ordered Sc0.5In0.5WN3 [Pm] (ε_biax = -3% in the (100) plane, all other strains zero) was studied in PBEsol, where its energy relative to the unstrained structure equals 25.93 meV/atom and its ⟨σ∥⟩ (tension positive) equals -10.41 GPa.
RuAl3 [Cmcm] was studied in BLYP, where its near-Fermi-level density of states (DOS, window half-width ≈ 0.2 eV) equals 0.428 states/eV per atom.
CaCu2In [P4/mmm] was studied in GAM, where its elastic Debye temperature θD equals 272.7 K.
NaGaO2 [R-3m] ((0001) in-plane biaxial strain of +3%) was studied in vdW-DF3-opt2, where its energy relative to the unstrained structure equals 18.00 meV/atom and its ⟨σ∥⟩ (tension positive) equals 9.159 GPa.
B4 MgSe ((10-10) in-plane biaxial strain of -3%) was studied in r2SCAN+rVV10, where its calculated energy band gap equals 3.31 eV. Measurements on unstrained MgSe (zinc blende, F-43m) find a band gap of 4.05 eV (300 K).
Sr2ZrSnO6 [C2/m] was studied in MACE-MPA-0 (machine-learned potential), where its incompressibility equals 145 GPa.
Zn3STe2 [Imm2] was studied in LDA, where its calculated energy band gap equals 0.85 eV.
Si3C [C2/m] ((001) in-plane biaxial strain of -0.75%) was studied in HSE06, where its average volume per atom equals 14.7 Å^3/atom.
Within HSE06, Ta4ZrNbC2N4 [Cm] is found to have a near-Fermi-level density of states (DOS, window half-width ≈ 0.4 eV) of 0.242 states/eV per atom and a ΔE_mix vs. Pm Ta2NbCN2 and Pm Ta2ZrCN2 of 3.557 meV/atom.
Within PET-OMAD-S (machine-learned potential), In3Ga2B2As7 [R3m] (at the lattice parameters of In3Ga2B2P7) is found to have a lowest optical-branch frequency at the BZ center (negative for an imaginary mode) of 13.42 cm^-1.
Within LDA, Ti2VWN2 [P4mm] is found to have an average volume per atom of 11.7 Å^3/atom.
Within AM05, SrHg2O3 [Immm] (remark: doubtful: it includes the strain energy of another functional's geometry) is found to have an E_f of -0.97 eV atom⁻¹.
Within r2SCAN+rVV10, CoPdNi4 [Cmmm] (remark: doubtful: it includes the strain energy of another functional's geometry) is found to have an E_f of 0.04 eV atom⁻¹.
Pd7Sn [Fm-3m] was studied in PBEsol, where its near-Fermi-level density of states (DOS, window half-width ≈ 0.2 eV) equals 1.214 states/eV per atom, its Hill shear modulus equals 50.52 GPa, its polycrystalline Young's modulus (Hill) equals 139.3 GPa, its C11 equals 227.0 GPa, its C12 equals 174.2 GPa and its C44 equals 77.85 GPa.
Within LDA+U, Ag3VS3Se [R3m] is found to have an electron effective mass m* of 2.23 mₑ.
FeAl [Imma] ((001) in-plane biaxial strain of +3%) was studied in PBEsol, where its near-Fermi-level density of states (DOS, window half-width ≈ 0.2 eV) equals 0.747 states/eV per atom, its Fermi-surface average of vF equals 3.158 10⁵ m/s, its electron spin polarization in an energy window around EF equals -40.44 %, its maximum site-projected spin moment equals 1.964 μ_B, its energy relative to the unstrained structure equals 18.71 meV/atom and its ⟨σ∥⟩ (tension positive) equals 7.773 GPa. In experiments on unstrained FeAl (Pm-3m), the ordered moment is 0 μB (for Fe).